DFT results

According to HSE06, Mg2CdHgTe4 in P3m1 (remark: without LO-TO splitting) has a highest Γ-point phonon frequency of 266 cm⁻¹.

According to LDA, calcium telluride (CaTe) in P6_3/mmc, no. 194 has a volume per atom of 30.4 Å3/atom. As measured, CaTe (Fm-3m) has a volume of 31.93 Å³/atom (diffraction).

According to vdW-DF-cx, yttrium silver gold sulfide (Y2AgAuS4) in Pm, no. 6 has a m_h* (harmonic average over directions) of 0.464 mₑ.

According to HSE06, CoNi2Ga3 intermetallic in P4/mmm, no. 123 (at a pressure of 2 GPa) has a lowest q = 0 optical phonon frequency ν_opt (minus sign if imaginary) of 107.8 cm⁻¹.

According to PET-OMat-S (machine-learned potential), TaGeSb in P4/nmm, no. 129 has a bulk elastic modulus of 127 GPa.

According to TPSSh, wurtzite GaAs in P6_3mc, no. 186 has a theoretical E_g of 1.16 eV. Experiment gives GaAs (phase not stated) a band gap of 1.42 eV (298 K, direct, intrinsic).

According to OFR2, manganese silicide (MnSi4) in Im-3m, no. 229 (lattice parameters set to MnGe4 values) has a theoretical E_g of 0.00 eV.

According to PBEsol, Cd3MgS3Se in R3m has a bulk elastic modulus of 58 GPa.

According to WC, rhodium scandium sulfide (RhSc3S6) in R-3, no. 148 has a ΔE_f of -1.56 eV/atom.

At the LDA level, MoPtAl2 in P4/mmm shows a ΔE_f of -0.59 eV/atom.

At the r²SCAN+rVV10 level, B6P2AsSb3 in P3m1 (-0.8% biaxial strain in the (10-10) plane) (remark: doubtful: the gap is so narrow that the bands may be crossed or inverted) shows a theoretical E_g of 0.02 eV.

At the BLYP level, magnesium cadmium zinc sulfide (MgCdZn2S4) in I-42m, no. 121 shows a theoretical E_g of 1.95 eV.

According to LDA, TaVCrRu intermetallic in P4mm, no. 99 (remark: doubtful: it includes the strain energy of another functional's geometry) has a ΔE_f of -0.21 eV/atom.

At the PBEsol level, Ba3In3Ge2SbO14 in P321 (remark: without LO-TO splitting) shows a highest Γ-point phonon frequency of 768 cm⁻¹.

According to BLYP, w-BN (uniaxially strained by +1.2% along [1-100]) has a volume per atom of 6.2 Å3/atom. In experiments on unstrained BN (F-43m), the volume is 5.91 Å³/atom (diffraction).

According to r²SCAN+SOC, lanthanum platinum zinc silicide (LaPt2ZnSi2) in P-3m1, no. 164 has a ΔE_f of -0.87 eV/atom.

At the PET-OMat-S (machine-learned potential) level, strontium gallium oxide (Sr2Ga2O5) in C2/m, no. 12 shows a volume per atom of 14.1 Å3/atom.

At the WC level, sodium scandium bismuth oxide (NaSc2BiO6) in R3, no. 146 shows a theoretical E_g of 2.01 eV.

At the r²SCAN level, titanium nickel germanide (TiNiGe) in P-6m2, no. 187 (lattice parameters set to TiIrGe values) (remark: doubtful) shows a largest atomic spin magnetic moment of 0.133 μ_B.

At the r²SCAN level, cadmium indium oxide (CdIn2O4) in P-42m, no. 111 shows a ΔE_f of -1.38 eV/atom.

According to B1WC, In2SeBr2Cl2 in Fmmm has a volume per atom of 31.1 Å3/atom.

According to PBEsol, Ba4Ge3O10 in I4/mmm, no. 139 (uniaxially strained by -0.75% along [110]) has a lowest q = 0 optical phonon frequency ν_opt (minus sign if imaginary) of 64.52 cm⁻¹.

At the HSE06 level, full-Heusler MnCo2Si (-1% biaxial strain parallel to (001)) shows a near-Fermi-level density of states (DOS, window half-width ≈ 0.2 eV) of 0.215 states/eV per atom, a spin polarization around the Fermi energy of 61.02 %, a largest atomic spin magnetic moment of 3.454 μ_B, a strain energy per atom of 2.504 meV/atom and an average in-plane stress (tensile positive) of -3.497 GPa. Experimentally, unstrained MnCo2Si (Heusler, Fm-3m) has an ordered moment of 3.57 μB (for Mn).

At the PBEsol level, yttrium cobalt platinum boride (Y2CoPtB) in P4/mmm, no. 123 (+1.5% biaxial strain parallel to (110)) shows a volume per atom of 18.2 Å3/atom.

At the PBEsol level, Sn4Pb intermetallic in I4/m, no. 87 shows a lattice constant a of 7.329 Å, a c-axis length of 5.069 Å, a crystallographic density D_x of 8.320 g/cm³, a ⟨d_NN⟩ of 3.237 Å and an avg. distance from Pb to its 12 NNs of 3.393 Å.

According to HSE06, Ga5AlPAs5 in P3m1, no. 156 has a theoretical E_g (direct) of 1.478 eV and a m_h* (harmonic average over directions) of 0.196 mₑ.

At the TASK level, Sr2SSe in P4/mmm, no. 123 shows a theoretical E_g of 3.85 eV.

According to PET-MAD-S 1.6 (machine-learned potential), ScGa2AlN4 in Cmmm (+1% biaxial strain in the (010) plane) has a lowest q = 0 optical phonon frequency ν_opt (minus sign if imaginary) of 136.1 cm⁻¹.

According to PBEsol, In3B2As4Sb in R3m has a ΔE_f of 0.29 eV/atom.

According to PBEsol, Si2CGe in P3m1, no. 156 (+1.6% biaxial strain parallel to (0001)) has an intrinsic resistivity at 300 K of 74.6 μΩ·cm.

At the LDA level, calcium aluminum arsenide (CaAlAs) in I4/mmm, no. 139 shows a near-Fermi-level density of states (DOS, window half-width ≈ 0.2 eV) of 0.475 states/eV per atom.

At the PBEsol level, zincblende AlP in F-43m, no. 216 (+0.5% biaxial strain parallel to (110)) shows a volume per atom of 20.6 Å3/atom.